According to DFT (r2SCAN), RbAlSi₂O₆ (C222₁) has a volume of 15.6 Å³ per atom.
At the DFT (r2SCAN) level, Ba₃Ga₃Si₂AsO₁₄ (P321) shows a volume of 13.6 Å³ per atom.
At the DFT (r2SCAN) level, CaHgOBr₂ (P2₁/m) shows a volume of 25.4 Å³ per atom.
At the DFT (PBEsol) level, Ir₂TaGa intermetallic (I4/mmm) shows a volume of 14.8 Å³ per atom.
According to r²SCAN+rVV10, the thallium calcium yttrium selenide TlCaYSe₃ (Imm2) has a volume of 27.4 Å³ per atom.
At the r²SCAN+rVV10 level, ZnBeGe₂N₄ (Pc) shows a volume of 10.2 Å³ per atom.
As measured, K3Na(SO4)2 (P-3m1) has a volume of 14.59 Å³/atom (diffraction). According to DFT (r2SCAN), aphthitalite (K₃Na(SO₄)₂) has a volume of 14.4 Å³ per atom.
At the vdW-DF-cx level, ThAlSiC₂ (P3m1) shows a volume of 13.2 Å³ per atom.
Measurements on Sb4O5Br2 (P21/c) find a volume of 20.61 Å³/atom (293 K, diffraction). At the DFT (r2SCAN) level, Sb₄O₅Br₂ (P2₁/c) shows a volume of 21.2 Å³ per atom.
At the DFT (r2SCAN) level, Sr2CuGa (R3m) shows a volume of 33.6 Å³ per atom.
According to r²SCAN+rVV10, the manganese aluminum telluride MnAl₂Te₄ (I-4) has a volume of 31.5 Å³ per atom.
According to DFT (r2SCAN), the cesium strontium oxide Cs₂SrO₂ (Ibam) has a volume of 26.9 Å³ per atom.